First-principles data

Task: estimate the PBE result for Nb2GaC MAX phase (P63/mmc).
Answer: unit-cell edge length a 3.142 angstrom, lattice constant c 13.61 angstrom, density ρ 7.638 g/cm^3, mean nearest-neighbor separation 2.348 angstrom and mean interatomic distance between gallium and its 12 nearest neighbouring atoms 2.992 angstrom
Experiment gives it a = 3.13, c = 13.56 Å (powder) and a density of 7.73 g/cm³ (theoretical density from lattice parameters).